rock salt ZnTe
functional: MS2
average volume per atom: 22.4 Å^3/atom
measured: ZnTe (F-43m): volume 28.22 Å³/atom (diffraction)

2H-SnS$_{2}$ (P$\bar{3}$m1)
functional: r2SCAN+rVV10
average volume per atom: 23.0 Å^3/atom

Mg2ZnIn (Cmmm)
functional: PET-OMat-S (machine-learned potential)
bulk modulus: 41 GPa

Ti2CuAg3 (P-6m2)
functional: SevenNet-l3i5 (machine-learned potential)
average volume per atom: 16.4 Å^3/atom

V$_{2}$HfBaO$_{8}$ (P$\bar{3}$m1)
functional: DFT-r2SCAN
remark: doubtful
harmonic average of the effective mass of holes over crystal directions: 2.231 m_e

Zr$_{4}$B$_{2}$TeSe (P$\bar{6}$m2)
functional: MACE-MPA-0 (machine-learned potential)
remark: without LO-TO splitting
highest optical phonon frequency at Γ: 417 cm⁻¹

beta-ZrBaP$_{2}$O$_{8}$
functional: DFT (LDA)
wavenumber of the lowest-lying optical phonon at the Brillouin zone centre (negative if imaginary): -45.20 cm⁻¹

L10 IrMn (P4/mmm), +5.4% shear strain between [110] and [001]
functional: r2SCAN+SOC
magnetization M: 0.01 μB per atom

ZrHfCa$_{2}$N$_{4}$ (P2/m)
functional: PET-OMat-S (machine-learned potential)
formation energy per atom: -1.62 eV per atom

Al$_{2}$SrTe$_{4}$ (I422), (001) plane strained biaxially by -1.5%
functional: DFT-PBEsol
wavenumber of the lowest-lying optical phonon at the Brillouin zone centre (negative if imaginary): 37.55 cm⁻¹
mean clamped-ion dielectric constant: 8.309
static refractive index n(0) averaged over directions: 2.882

CaCd2Al2Se6 (P1)
functional: DFT-PBEsol
remark: without LO-TO splitting
highest optical phonon frequency at Γ: 376 cm⁻¹

AgNaTe (F$\bar{4}$3m)
functional: SevenNet-0 (machine-learned potential)
remark: without LO-TO splitting
highest optical phonon frequency at Γ: 151 cm⁻¹